First-principles data

compound & space group & case & functional & remark & result & observed \\
\hline
NaScS2 & P-3m1 & - & PBEsol & - & ε$_{s}$ 16 & - \\
Sn$_{2}$Al$_{3}$RuSc$_{3}$ & P$\bar{6}$2m, #189 & - & rev-vdW-DF2 & - & ΔE$_{f}$ -0.6 eV/atom & - \\
In$_{2}$CuAuTe$_{4}$ & I$\bar{4}$2m, #121 & at the lattice parameters of AgCuIn$_{2}$Te$_{4}$ & PBEsol & - & calculated electronic band gap 0.0 eV & - \\
PbPO2Br & I4mm & - & PET-OMAD-S (machine-learned potential) & - & volume 17 Å^3/atom & - \\
CoV & Cmmm, #65 & - & PBEsol & - & ΔE$_{f}$ -0.2 eV/atom & - \\
AlHf$_{5}$ & Cmmm, #65 & - & PBEsol & - & bulk modulus 113 GPa & - \\
InPtRhZr & I$\bar{4}$m2, #119 & - & PBEsol & doubtful & phonon resistivity ρ$_{ph}$ perpendicular to c at room temperature 46.06 uOhm cm; phonon resistivity ρ$_{ph}$ parallel to c at room temperature 17.36 uOhm cm; electron-phonon mass enhancement parameter λ 0.100; electronic MFP λ$_{e}$ (T = 300 K) 18.56 nm & - \\
ordered HgSe$_{0.8}$Te$_{0.2}$ & R3m, #160 & - & PBEsol & - & ΔE$_{f}$ -0.2 eV/atom & - \\
AlGaInBN$_{4}$ & I$\bar{4}$, #82 & - & PBEsol & without LO-TO splitting & ω$_{max}$(Γ) 753 cm⁻¹ & - \\
chalcopyrite Ga$_{0.5}$Al$_{0.5}$N & - & - & r²SCAN & - & volumetric mass density 4.747 g/cc; mean nearest-neighbor separation 1.904 Å; cell parameter a 4.434 Å; c-axis lattice parameter 8.877 Å; minimum pair distance r$_{min}$ around Ga sites 1.956 Å & - \\
PdLi$_{2}$Sb & F$\bar{4}$3m, #216 & - & PET-OMAD-S (machine-learned potential) & - & G$_{H}$ 26.95 GPa; isotropic Young's modulus in the Voigt–Reuss–Hill (VRH) scheme 71.75 GPa; elastic stiffness constant C$_{11}$ 81.14 GPa; elastic stiffness constant C$_{12}$ 65.70 GPa; elastic stiffness constant C$_{44}$ 57.89 GPa; Poisson's ratio from the Hill-averaged bulk and shear moduli 0.331 & - \\
BaRaCaWO6 & F-43m & - & r²SCAN & - & m$_{e}$* 0.82 m_e & - \\
ordered HfGeSe$_{0.25}$S$_{0.75}$ & I4mm, #107 & - & HISS & - & mixing energy relative to HfGeSe and HfGeS in the P4/nmm structure 10.69 meV per atom & - \\
GaNi$_{3}$CuZr & R3m, #160 & - & LDA & doubtful: it includes the strain energy of another functional's geometry & ΔE$_{f}$ -0.4 eV/atom & - \\
Cu$_{3}$Si & Cmmm, #65 & - & r²SCAN & - & ΔE$_{f}$ 0.0 eV/atom & Cu3Si (phase not stated): formation enthalpy = -13.6 kJ/mol \\
Ca$_{2}$GeSe$_{3}$ & P$\bar{3}$m1, #164 & - & PBEsol & - & bulk modulus 56 GPa & - \\
MoHfN$_{2}$ & Pmma, #51 & - & HSE06 & doubtful: it includes the strain energy of another functional's geometry & ΔE$_{f}$ -1.0 eV/atom & - \\
BaBi2O6 & P-31m & - & PBEsol & - & elastic stiffness constant C$_{33}$ 79.61 GPa; elastic stiffness constant C$_{44}$ 29.67 GPa; Poisson's ratio from the Hill-averaged bulk and shear moduli 0.319; speed of sound (longitudinal, polycrystalline) 4.090 km/s; transverse wave speed c$_{T}$ in a polycrystalline solid 2.107 km/s; θ$_{D}$ from elastic constants 271.4 K & - \\
ordered Al$_{0.5}$In$_{1.5}$SSe$_{2}$ & P1, #1 & - & PBEsol & - & volume 27 Å^3/atom & - \\
TaAgCo2 & P4/mmm & - & rSCAN & - & calculated electronic band gap 0.0 eV & - \\
diamond cubic Si & Fd-3m & - & GFN1-xTB (tight binding) & without LO-TO splitting & ω$_{max}$(Γ) 440 cm⁻¹ & highest zone-centre phonon = 520 cm⁻¹ (diamond cubic, single crystal, micro-Raman) \\
Al$_{4}$WTi$_{3}$ & C2/m, #12 & - & PET-OMAD-S (machine-learned potential) & - & ΔE$_{f}$ -0.3 eV/atom & - \\
Al$_{5}$P$_{3}$BiSb & R3m, #160 & - & LDA & - & density of states within about 0.2 eV of the Fermi energy 0.077 states/eV per atom & - \\
Cs2SrMgBi2 & P-4m2 & - & PBEsol & - & calculated lowest direct bandgap 0.732 eV & - \\